DFT results

| crystal | symmetry | method | remark | formation enthalpy [eV atom⁻¹] | experimental value |
|---|---|---|---|---|---|
| orthorhombic AgNi3 | Cmmm | DFT (PBE) | doubtful: it includes the strain energy of another functional's geometry | 0.27 | - |
| cubic Ba4TeSe3 | Pm-3m | DFT (PBEsol) | - | -1.95 | - |
| AuSe3 | P4/mmm | PBE+D4 | - | 0.07 | - |
| rhombohedral SnCd2SiO6 | R3 | DFT (r2SCAN) | - | -1.90 | - |
| SnGe2 | P6/mmm | DFT (LDA) | - | 0.31 | - |
| rhombohedral MoW | R-3m | DFT (PBE) | doubtful: it includes the strain energy of another functional's geometry | 0.40 | - |
| hexagonal InV4C3 | P6_3/mmc | TPSS | doubtful: it includes the strain energy of another functional's geometry | -0.53 | - |
| L12 YAl3 | Pm-3m | PET-OMat-S (machine-learned potential) | - | -0.41 | YAl3 (P63/mmc): formation enthalpy = -186 kJ/mol, or -0.481 eV per atom (give or take 0.019, at 298 K, by high-temperature Calvet calorimetry) |
| cubic Al2CoCu | Fm-3m | DFT (PBEsol) | - | -0.37 | - |
| SrBaZr2O6 | Amm2 | DFT (PBE) | - | -3.30 | - |
| PbSnO3 | Amm2 | optB88-vdW | - | -1.63 | - |
| Hf2Ti2NbN5 | I4mm | PET-OMat-S (machine-learned potential) | - | -1.62 | - |
| Ge5Si2C3 | Cm | DFT (LDA) | doubtful: it includes the strain energy of another functional's geometry | 0.55 | - |
| tetragonal B2Te5 | I4/m | PET-OMAD-S (machine-learned potential) | - | 0.24 | - |
| monoclinic Sn2W2S7Se | Cm | PBE+D3(BJ) | - | -0.39 | - |
| rock-salt KCl | Fm-3m | DFT (PBEsol) | - | -1.98 | formation enthalpy = -436 kJ/mol (standard enthalpy) |
| monoclinic ZrTi2HfN4 | P2/m | DFT (LDA) | doubtful: it includes the strain energy of another functional's geometry | -2.13 | - |
| orthorhombic ZrGe2O6 | C222 | DFT (PBE) | doubtful: it includes the strain energy of another functional's geometry | -2.09 | - |
| trigonal Zn3SSe2 | P3m1 | SevenNet-l3i5 (machine-learned potential) | - | -0.53 | - |
| hexagonal Pb3Si3N8 | P-6 | DFT (PBE) | doubtful: it includes the strain energy of another functional's geometry | 0.19 | - |
| InAl2PAs2 | Imm2 | PET-OMAD-S (machine-learned potential) | - | -0.38 | - |
| orthorhombic FeSc3Si2 | Pnma | DFT (PBE) | - | -0.63 | - |
| trigonal hafnium silicate (HfSiO4) | P-3m1 | RPBE | - | -2.83 | HfSiO4 (I41/amd): formation enthalpy = -2050 kJ/mol (powder, 298 K, drop solution calorimetry) |
| tetragonal Ti4CdP4S | I4/mmm | DFT (PBEsol) | - | -0.63 | - |